Simulation summary

La4Bi2AsN2 (C2/m), (010) surface plane, 8.3 Å thick film by r²SCAN -> mean nearest-neighbour (NN) spacing 2.463 Å, film thickness t from the outermost nuclear positions 6.333 Å, shortest interatomic distance 2.076 Å
WAs2 (C2/m), N substituting for As (6-fold site), 1 in 24 by r²SCAN -> substitution energy E_sub 1.34 eV
BaAgBi (P63/mmc), lanthanum dopant on a barium site, 1 out of 8 by HSE06 -> calculated HOMO-LUMO gap 0.000 eV
SrPdNiAl5 (Imm2) by PET-OMat-S (machine-learned potential) -> isotropic shear modulus μ (Hill approximation) 42.06 GPa, VRH-averaged elastic modulus E 106.1 GPa, VRH Poisson's ratio 0.262, longitudinal wave velocity of the polycrystalline aggregate 5.466 km s⁻¹, vt (polycrystal) 3.105 km s⁻¹, Debye temperature from elastic constants 389.0 K
CuZrF6 (C2/m), (001) surface plane, 12.4 Å thick film by r²SCAN -> calculated VBM–CBM gap 0.83 eV
Zr3AlC2 MAX phase, chromium dopant on an aluminum site, 1 out of 6 by r²SCAN -> density of electronic states g(E) within roughly 0.4 eV on either side of the Fermi level 0.326 states/eV per atom, spin polarization near EF -6.95 %, total magnetization of the cell 4.746 Bohr magnetons, highest spin moment of any atom 4.231 Bohr magnetons
Ba8Ca (I4/mmm), (100) surface, 19.1 Å film by HSE12s -> density of electronic states g(E) within roughly 0.2 eV on either side of the Fermi level 1.528 states/eV per atom
SrZnF4 (I41/a), (001) surface plane, 5.8 Å thick film by r²SCAN -> ionisation energy 8.25 eV
InBiS2 (C2/m), (010) surface plane, 3.7 Å thick film by HISS -> calculated VBM–CBM gap 1.24 eV
rhombohedral perovskite LaGaO3, tellurium dopant on a gallium site, 1 out of 6 by HSE06 -> calculated largest eigenvalue gap in the neighborhood of the Fermi level 1.072 eV, calculated HOMO-LUMO gap 1.072 eV, total magnetization of the cell 1 Bohr magnetons, highest spin moment of any atom 0.457 Bohr magnetons; vs measured: undoped LaGaO3 (Pnma): band gap = 4.4 eV
SrMg2Au4Al (R-3m) by vdW-DF-C09 -> density of electronic states g(E) within roughly 0.4 eV on either side of the Fermi level 0.355 states/eV per atom
TiRh3 (Pm-3m), bismuth dopant on a titanium site, x_Bi = 11.1% by r²SCAN -> a-axis length 3.842 Å, average of the 12 shortest interatomic distances from the doping site 2.790 Å, lattice volume change on a per-atom basis 1.660 %